Within r²SCAN, Ti<sub>2</sub>CrRh<sub>9</sub> in P4/mmm is found to have a volume per atom of 13.8 Å³ per atom.
C<sub>6</sub>H<sub>10</sub>S in C2/c was studied in r²SCAN+rVV10, where its volume per atom equals 9.4 Å³ per atom.
Na<sub>2</sub>Nb<sub>4</sub>O<sub>11</sub> in Cc was studied in r²SCAN, where its volume per atom equals 12.2 Å³ per atom. As measured, it has a volume of 12.04 Å³/atom (300 K, diffraction).
Sr3Pd2P3 in Cmcm was studied in r²SCAN, where its volume per atom equals 22.7 Å³ per atom.
Within r²SCAN+rVV10, ZnScInSe<sub>3</sub> in P2<sub>1</sub>/m is found to have a volume per atom of 25.1 Å³ per atom.
Within r²SCAN, Y<sub>2</sub>HfIr<sub>2</sub>In<sub>3</sub> in Amm2 is found to have a volume per atom of 21.9 Å³ per atom.
Within r²SCAN+U, Cu<sub>6</sub>TaO<sub>8</sub> in F222 is found to have a volume per atom of 12.7 Å³ per atom.
CsPr(CO<sub>3</sub>)<sub>2</sub> in P-1 was studied in r²SCAN, where its volume per atom equals 15.1 Å³ per atom. When it is measured, the volume is 14.95 Å³/atom (diffraction).